- CsCu2Br3 [Cmcm]: DFT (LDA) mean atomic volume 26.4 Å3/atom; vs lab value: volume 29.52 Å³/atom (diffraction)